{"compound": "InTeI", "space_group": "No. 14", "method": "r2SCAN+D3(BJ)", "density [g/cm³]": 5.599, "mean distance to the nearest neighbour [Å]": 2.893, "lattice constant a [Å]": 7.693, "lattice constant b [Å]": 8.125, "lattice constant c [Å]": 7.718, "β of the conventional cell [°]": 114.7, "measured": "density = 5.07 g/cm³ (monoclinic, experimental density, not X-ray), a = 8.076, b = 7.731, c = 8.407 Å (on the paper's own axes)"}
{"compound": "Pb3GeTe4", "space_group": "No. 123", "method": "LAK", "energy of formation [eV/atom]": -0.31}
{"compound": "BaZnVO4", "space_group": "No. 107", "method": "CHGNet 0.3.0 (machine-learned potential)", "elastic constant C11 [GPa]": 174.2, "elastic constant C12 [GPa]": 74.75, "elastic constant C13 [GPa]": 37.09, "elastic constant C33 [GPa]": 120.1, "elastic constant C44 [GPa]": -2.48}
{"compound": "BaFe2HfO6", "space_group": "No. 146", "system": "-3.6% biaxial strain in the (0001) plane, other dimensions held", "method": "GGA-PBEsol", "remark": "doubtful", "mean electron mass [m_e]": 5.00}
{"compound": "Ca3Ag3AsP2", "space_group": "No. 190", "method": "PET-OMat-S (machine-learned potential)", "volume [Å³/atom]": 20.8}
{"compound": "GaAl2As3", "space_group": "No. 119", "system": "+2% uniaxial strain along [001], other dimensions held", "method": "HSE06@PBE", "calculated band gap [eV]": 1.91}
{"compound": "K4ZnAs2", "space_group": "No. 166", "method": "GGA-PBEsol", "lowest optical phonon at the zone centre (negative if imaginary) [cm⁻¹]": 36.87}
{"compound": "ZrTiO4", "space_group": "No. 11", "method": "LDA", "energy of formation [eV/atom]": -3.57, "measured": "ZrTiO4 (alloy, Pbcn): formation enthalpy = -2024 kJ/mol (298.15 K, oxide-melt solution calorimetry)"}
{"compound": "Al2PSb", "space_group": "No. 115", "system": "+1.2% uniaxial strain along [100]", "method": "GW (G₀W₀@PBE)", "calculated band gap [eV]": 1.17}
{"compound": "W2Se3S", "system": "sheet, +1% biaxial strain in its plane", "method": "GGA-PBEsol", "remark": "doubtful", "electron affinity [eV]": 3.87}
{"compound": "Ta2NbCN2", "space_group": "No. 44", "system": "+2% biaxial strain in the (001) plane", "method": "vdW-DF-C09", "density of states within about 0.4 eV of the Fermi level [states/eV per atom]": 0.248}
{"compound": "HfPtSe2Te2", "space_group": "No. 10", "system": "at 6 GPa", "method": "GGA-PBE", "density of states within about 0.2 eV of the Fermi level [states/eV per atom]": 0.292}
{"compound": "Cd3PAs", "space_group": "No. 25", "method": "PET-OMAD-S (machine-learned potential)", "lowest optical phonon at the zone centre (negative if imaginary) [cm⁻¹]": 25.10}
{"compound": "Ti2PdAg", "space_group": "Pmm2", "method": "EAM (force field)", "remark": "without LO-TO splitting", "top optical phonon [cm-1]": 252}
{"compound": "K3GaSe3", "space_group": "No. 14", "system": "-1.5% biaxial strain in the (010) plane", "method": "GGA-PBE", "mean electron mass [m_e]": 0.29}
{"compound": "CdCoO2", "space_group": "No. 47", "method": "SevenNet-l3i5 (machine-learned potential)", "volume [Å³/atom]": 12.0}
{"compound": "bcc W", "system": "+1.5% biaxial strain in the (110) plane", "method": "GFN1-xTB (tight binding)", "volume [Å³/atom]": 17.4, "measured": "unstrained W (Im-3m): volume = 15.85 Å³/atom (298 K, diffraction)"}
{"compound": "ZnMn2Te4", "space_group": "No. 227", "system": "+1.6% biaxial strain in the (110) plane", "method": "GGA-PBE", "volume [Å³/atom]": 27.6}
{"compound": "Fe5PtNi4", "space_group": "No. 123", "method": "SevenNet-0 (machine-learned potential)", "energy of formation [eV/atom]": -0.03}
{"compound": "Cs2AgNi3F12", "space_group": "No. 166", "method": "PBE+U", "largest spin moment on one atom [μB]": 1.670}
{"compound": "Sb2Te3", "space_group": "No. 166", "method": "PBEsol+D3(BJ)", "remark": "without LO-TO splitting", "top optical phonon [cm-1]": 175, "measured": "highest zone-centre phonon = 165 cm⁻¹ (rhombohedral, Raman spectroscopy)"}
{"compound": "Ga2AlSb3", "space_group": "No. 6", "system": "-1% uniaxial strain along [001]", "method": "HSE06@PBE", "calculated smallest direct gap [eV]": 0.879}
{"compound": "Sn2Ge3Si3", "space_group": "No. 156", "method": "GGA-PBE", "volume [Å³/atom]": 25.4}
{"compound": "Ce3ZrO8", "space_group": "C2/c", "system": "+2.4% biaxial strain in the (010) plane", "method": "GGA-PBEsol", "longest distance from O to its first shell of neighbours [Å]": 2.810, "strain normal to the (010) plane [%]": -1.085}